Calculated properties

[PBEsol] Zr3S (space group P6322): formation energy per atom = -0.9 eV per atom
[PET-OMAD-S (machine-learned potential)] Mo2Co (space group Fm-3m), at 3 GPa: average volume per atom = 15 Å³/atom
[PBEsol] Ni2MnGe (space group Fm-3m), on the lattice of Ni2MnSn: electronic DOS in a window of about ±0.2 eV centered on the Fermi energy = 0.711 states/eV per atom, average vF = 4.025 10⁵ m/s, spin polarization near the Fermi level = -20.00 %, maximum site-projected spin moment = 3.639 μB
[r2SCANh] Tl3VSe4 (space group I-43m): calculated band gap = 2.3 eV
[PBEsol] Pr2O3 (space group P6/mmm): ρ = 5.427 g/cm³, mean nearest-neighbour (NN) spacing = 2.354 Å, a-axis lattice constant = 6.117 Å, c-axis length = 3.114 Å, shortest interatomic distance involving Pr = 2.354 Å [experimental value: Pr2O3 (hexagonal, P-3m1): density = 7.07 g/cm³ (printed as relative density)]
[PET-OMat-S (machine-learned potential)] Cs2CdPbBr6 (space group Fm-3m), +2% biaxial strain in the (001) plane: energy relative to the unstrained structure = 3.923 meV per atom, mean in-plane stress (negative in compression) = 0.760 GPa
[PBEsol] Ti3Nb3C4 (space group P-3m1), at 2.5 GPa: electronic DOS in a window of about ±0.2 eV centered on the Fermi energy = 0.421 states/eV per atom
[SevenNet-l3i5 (machine-learned potential)] Y3GaN4 (space group C2/m), at 6 GPa: average volume per atom = 13 Å³/atom
[PBEsol] CaCu5-type YCo5: average volume per atom = 13 Å³/atom [experimental value: volume = 14.06 Å³/atom (diffraction)]
[PBE] NiAuSi4 (space group P4/mmm), at 6 GPa: volume change = -4.436 %
[r2SCAN] Zr5CN4 (space group C2/m), +1.6% biaxial strain in the (100) plane: a-axis lattice constant = 10.76 Å, unit cell dimension b = 3.314 Å, c-axis length = 8.124 Å, ρ = 6.934 g/cm³, mean nearest-neighbour (NN) spacing = 2.290 Å, shortest Zr nearest-neighbour distance = 2.271 Å
[PBE+U] Ni4SnO8 (space group R-3m): formation energy per atom = -1.1 eV per atom